First-principles data

formula & space group & case & measured & theory & result \\
\hline
Sn$_2$ScNbO$_6$ & P4/mmm, No. 123 & - & - & PBE & ρ 5.768 g/cm^3; mean distance to the closest neighbouring atom 2.149 Å; unit-cell edge length a 4.069 Å; c-axis lattice parameter 8.195 Å; mean distance between the scandium site and the 6 closest atoms 2.066 Å \\
CoAl & R-3m, No. 166 & antiferromagnetic order between adjacent (10-11) planes & CoAl (B2, Pm-3m): density 6.14 g/cm³ (from lattice parameters) & PBE & ρ 5.833 g/cm^3; mean distance to the closest neighbouring atom 2.487 Å \\
ordered In$_{0.125}$Ga$_{0.625}$Al$_{0.25}$S & P3m1, No. 156 & - & - & PBE+D3(BJ) & ρ 3.661 g/cm^3; mean distance to the closest neighbouring atom 2.359 Å; unit-cell edge length a 3.609 Å; c-axis lattice parameter 31.12 Å; mean distance between the sulfur site and the 3 closest atoms 2.359 Å \\
FeB & Cmcm, No. 63 & - & a = 2.951, b = 7.564, c = 2.953 Å (powder, X-ray diffraction, on the paper's own axes); FeB (orthorhombic, Pnma): density 6.73 g/cm³ (theoretical density) & PBE & ρ 6.901 g/cm^3; mean distance to the closest neighbouring atom 1.971 Å; unit-cell edge length a 2.894 Å; b-axis lattice constant 7.527 Å; c-axis lattice parameter 2.946 Å; shortest distance between iron and a neighbouring atom 2.138 Å \\
spinel CoRh$_2$O$_4$ & - & under biaxial strain of -1% in the (001) plane & - & r²SCAN & ρ 7.158 g/cm^3; mean distance to the closest neighbouring atom 1.988 Å; shortest O–neighbor distance in the first coordination shell 1.964 Å; longest O bond length in the first coordination shell 2.055 Å; strain perpendicular to the (001) plane 1.202 % \\
Hg$_3$SiTe & Pmmm, No. 47 & - & - & LDA & ρ 10.49 g/cm^3; mean distance to the closest neighbouring atom 2.730 Å; unit-cell edge length a 3.088 Å; b-axis lattice constant 5.237 Å; c-axis lattice parameter 7.411 Å; average Hg-site bond length (first coordination sphere) 2.873 Å \\
ordered MgS$_{0.5}$Se$_{0.25}$Te$_{0.25}$ & P3m1, No. 156 & - & - & PBEsol & ρ 2.957 g/cm^3; mean distance to the closest neighbouring atom 2.506 Å; unit-cell edge length a 4.200 Å; c-axis lattice parameter 13.52 Å; mean distance between the magnesium site and the 4 closest atoms 2.567 Å \\
SnBiSbSe$_4$ & R3m, No. 160 & - & - & rVV10 & ρ 6.278 g/cm^3; mean distance to the closest neighbouring atom 2.946 Å; unit-cell edge length a 4.216 Å; c-axis lattice parameter 39.45 Å; average Se-site bond length (first coordination sphere) 3.010 Å \\
Ag$_2$Ni$_3$P & R-3m, No. 166 & - & - & PBE & ρ 8.870 g/cm^3; mean distance to the closest neighbouring atom 2.430 Å; unit-cell edge length a 5.052 Å; c-axis lattice parameter 10.74 Å; mean distance between the silver site and the 16 closest atoms 2.867 Å \\
Ba & Im-3m & - & density 3.59 g/cm³ (bcc, 293 K, X-ray diffraction), a = 5.025 Å (300 K, diffraction) & PBEsol & ρ 3.929 g/cm^3; mean distance to the closest neighbouring atom 4.224 Å; unit-cell edge length a 4.878 Å; mean distance between the barium site and the 8 closest atoms 4.224 Å \\
Hf4CN3 & Cmmm & - & - & PBEsol & ρ 13.75 g/cm^3; mean distance to the closest neighbouring atom 2.255 Å; unit-cell edge length a 6.402 Å; b-axis lattice constant 9.048 Å; c-axis lattice parameter 3.203 Å; mean distance between the hafnium site and the 6 closest atoms 2.264 Å \\
In$_4$Al$_2$P$_5$As & Pm, No. 6 & - & - & PBE & ρ 4.139 g/cm^3; mean distance to the closest neighbouring atom 2.476 Å; unit-cell edge length a 5.829 Å; b-axis lattice constant 4.122 Å; c-axis lattice parameter 12.41 Å; β (conventional cell) 90.08 degrees \\
ordered CdS$_{0.25}$Se$_{0.5}$Te$_{0.25}$ & P4mm, No. 99 & - & - & rev-vdW-DF2 & ρ 6.630 g/cm^3; mean distance to the closest neighbouring atom 2.753 Å; unit-cell edge length a 4.041 Å; c-axis lattice parameter 11.77 Å; average Cd-site bond length (first coordination sphere) 2.807 Å \\
HfMoSe5 & I4mm, #107 & - & - & PBEsol & ρ 4.021 g/cm^3; mean distance to the closest neighbouring atom 2.396 Å; unit-cell edge length a 6.711 Å; c-axis lattice parameter 12.28 Å; mean distance between the selenium site and the 2 closest atoms 2.454 Å \\
In & Pm-3m, No. 221 & - & In (A6, I4/mmm): density 7.31 g/cm³ (298 K) & PBEsol & ρ 6.973 g/cm^3; mean distance to the closest neighbouring atom 3.013 Å; unit-cell edge length a 3.013 Å; mean distance between the indium site and the 6 closest atoms 3.013 Å \\
MgFeO$_2$ & R-3m, No. 166 & - & - & PBE & ρ 4.778 g/cm^3; mean distance to the closest neighbouring atom 2.117 Å; unit-cell edge length a 2.986 Å; c-axis lattice parameter 15.14 Å; mean distance between the iron site and the 6 closest atoms 2.177 Å \\
hexagonal MnPtGa & - & antiferromagnetic order between adjacent (10-10) planes & - & PBE & ρ 11.72 g/cm^3; mean distance to the closest neighbouring atom 2.594 Å \\
ordered NaO$_3$I$_{0.5}$Br$_{0.5}$ & Cm, No. 8 & - & - & PBEsol & ρ 2.757 g/cm^3; mean distance to the closest neighbouring atom 1.845 Å; unit-cell edge length a 6.271 Å; b-axis lattice constant 6.059 Å; c-axis lattice parameter 11.15 Å; β (conventional cell) 97.47 degrees \\
tetragonal Nb$_3$Si & - & - & density 7.53 g/cm³ (Ti3P type), a = 10.23, c = 5.18 Å (Ti3P type) & r²SCAN & ρ 7.485 g/cm^3; mean distance to the closest neighbouring atom 2.589 Å; unit-cell edge length a 10.23 Å; c-axis lattice parameter 5.206 Å; average Nb-site bond length (first coordination sphere) 2.958 Å \\
GaBNP & Cm, No. 8 & - & - & PBEsol & ρ 4.339 g/cm^3; mean distance to the closest neighbouring atom 1.793 Å; unit-cell edge length a 12.38 Å; b-axis lattice constant 3.095 Å; c-axis lattice parameter 5.085 Å; β (conventional cell) 99.56 degrees \\
double perovskite Ba$_2$CaMoO$_6$ & - & under biaxial strain of +3% in the (001) plane & - & PBE & ρ 5.325 g/cm^3; mean distance to the closest neighbouring atom 2.190 Å; shortest Ba–neighbor distance in the first coordination shell 3.021 Å; longest Ba bond length in the first coordination shell 3.084 Å; strain perpendicular to the (001) plane -1.457 % \\
NiFe & Pm-3m & - & NiFe (tetrataenite, P4/mmm): density 8.275 g/cm³ (calculated from cell) & PBEsol & ρ 8.625 g/cm^3; mean distance to the closest neighbouring atom 2.429 Å; unit-cell edge length a 2.804 Å; mean distance between the nickel site and the 8 closest atoms 2.429 Å \\
SnVGe$_2$ & P-4m2, No. 115 & - & - & PBEsol & ρ 5.173 g/cm^3; mean distance to the closest neighbouring atom 2.485 Å; unit-cell edge length a 4.229 Å; c-axis lattice parameter 5.653 Å; mean distance between the vanadium site and the 4 closest atoms 2.420 Å \\
rutile SnO$_2$ & P4$_2$/mnm, No. 136 & - & density 6.85 g/cm³ (rutile), a = 4.754 Å (cassiterite) & PBEsol & ρ 6.829 g/cm^3; mean distance to the closest neighbouring atom 2.067 Å; unit-cell edge length a 4.773 Å; c-axis lattice parameter 3.217 Å; mean distance between the tin site and the 6 closest atoms 2.071 Å \\